At the DFT (r2SCAN) level, Li₆Cl₂IBr₃ in P1, #1 shows a mean electronic relative permittivity of 2.671 and a long-wavelength refractive index (mean over directions) of 1.634.
According to LDA+SOC, TiPtS2Se2 in P-3m1 (at 6 GPa) has a theoretical band gap of 0.00 eV.
At the hybrid DFT (HSE06) level, TaRuFeZn in Imm2, #44 (remark: doubtful: it relaxed to a cell whose proportions differ from the given one's by over 8%) shows a theoretical band gap of 0.00 eV.
According to DFT (r2SCAN), InAlB₂P₄ in Pmm2, #25 (P = 7.5 GPa) has a theoretical band gap of 0.44 eV.
According to DFT (PBEsol), LuSbO₄ in I4₁/a, #88 (remark: doubtful) has a hole mass (harmonic mean over directions) of 3.581 m_e.
According to DFT (PBEsol), Cd7S5Te2 in R3m (remark: doubtful) has a lattice thermal conductivity along the c axis at 300 K of 2.524 W/(m K).
According to PET-OMat-S (machine-learned potential), KLa2NbO6 in C2/m (+3% biaxial strain in the (010) plane, other dimensions held) (remark: without LO-TO splitting) has a top optical phonon of 745 cm-1.
At the DFT (PBEsol) level, Hf₂ZrIn in P4/mmm, #123 shows a bulk modulus of 106 GPa.
At the LDA+SOC level, AuIn2AsTe2 in I-4m2 shows a lowest optical phonon at the zone centre (negative if imaginary) of 24.42 cm⁻¹.
At the DFT (PBEsol) level, Fe₂Ga₂Ge in P3̄m1, #164 (remark: not the ground state) shows a density of states within about 0.2 eV of the Fermi level of 1.044 states/eV per atom, a spin polarisation near the Fermi level of -64.67 %, a shear modulus (Hill average) of 63.73 GPa, a Young's modulus (Hill average) of 162.4 GPa, an elastic constant C11 of 190.1 GPa and an elastic constant C12 of 86.28 GPa.
According to GLLB-SC, Au₂S (aurous sulfide) in Pn3̄m, #224 (uniaxial [111] strain of +1.6%) has a theoretical band gap of 3.34 eV.
At the hybrid DFT (HSE06) level, ilmenite-type sodium manganese trichloride shows a lattice constant a of 6.628 Å, a lattice constant c of 18.74 Å, a density of 2.575 g/cm³ and a mean distance to the nearest neighbour of 2.575 Å. In experiments on it, a = 6.591, c = 18.627 Å (diffraction) and the density is 2.62 g/cm³ (ilmenite type, 293 K, immersion in toluene).
According to DFT (PBEsol), W8AlC3 in P422 (remark: doubtful: the cell and its end members may not have kept one structure) has an energy of mixing from W2Al and W2C in the I4/mcm structure of 72.79 meV/atom.
At the PET-OMat-S (machine-learned potential) level, Ba₃Ca in Cmmm, #65 shows an energy of formation of 0.03 eV/atom.
At the DFT (LDA) level, NbMo₂ in Cmme, #67 shows a density of states within about 0.2 eV of the Fermi level of 0.579 states/eV per atom.
According to PET-MAD-S 1.6 (machine-learned potential), Ta₂Sn in I4/mmm, #139 has a volume of 19.1 Å³/atom.